Lattice constant c: theory against experiment

rhombohedral Cr2S3 (R-3)
- calculated, r²SCAN: 16.79 Å
- calculated, GGA-PBE: 16.66 Å
- expt.: 16.675 Å (rhombohedral)
- expt.: 16.698 Å (β (hR10))

anti-La2O3-type Mg3Sb2
- calculated, DFT-LDA: 7.11 Å
- calculated, HSE: 7.211 Å
- calculated, r²SCAN: 7.244 Å
- expt.: 7.243 Å (La2O3 type, alpha form)

Nd2CuO4 (I4/mmm)
- calculated, DFT-LDA: 11.6 Å
- calculated, GGA-PBEsol: 11.75 Å
- calculated, GGA-PBE: 12.86 Å
- expt.: 12.15 Å (tetragonal)
- expt.: 12.12 Å (tetragonal)
- expt.: 12.169 Å (tetragonal T' structure, single crystal, neutron diffraction)

CaCd2 (P63/mmc)
- calculated, GGA-PBEsol: 9.336 Å
- calculated, r²SCAN: 9.447 Å
- expt.: 9.65 Å (MgZn2 type)
- expt.: 9.654 Å (C14)

LuCuSn (P63/mmc)
- calculated, r²SCAN: 7.192 Å
- expt.: 7.093 Å (CaIn2 type)

K3SiF7 (P4/mbm)
- calculated, r²SCAN: 5.521 Å
- expt.: 5.564 Å (K3SiF7 type)

V-phase Ti4Ni4Si7
- calculated, GGA-PBE: 4.949 Å
- expt.: 4.945 Å (Co4Zr4Ge7 type)
- expt.: 4.934 Å (Zr4Co4Ge7 type, neutron powder diffraction)

TbB4 (P4/mbm)
- calculated, DFT-LDA: 3.965 Å
- calculated, GGA-PBE: 4.032 Å
- calculated, GGA-PBEsol: 3.998 Å
- expt.: 4.029 Å (tetragonal)
- expt.: 4.042 Å (diffraction)
- expt.: 4.032 Å (UB4 type)
- expt.: 4.031 Å (ThB4 type, neutron powder diffraction)

beta-In2Se3 (R-3m)
- calculated, r2SCAN+D3(BJ): 28.12 Å
- calculated, PBE+D3(BJ): 27.26 Å
- expt.: 28.762 Å (α (rhombohedral, R))
- expt.: 29.41 Å (diffraction)

TlSbF6 (R-3)
- calculated, r²SCAN: 7.719 Å
- calculated, HSE: 8.049 Å
- calculated, GGA-PBEsol: 7.672 Å
- expt.: 7.95 Å (powder X-ray diffraction)

O3-NaTiS2
- calculated, r²SCAN: 19.96 Å
- calculated, GGA-PBE: 20.1 Å
- expt.: 20.58 Å

PdCu4 (P42/m)
- calculated, r²SCAN: 7.187 Å
- calculated, GGA-PBEsol: 7.157 Å
- expt.: 7.328 Å (diffraction)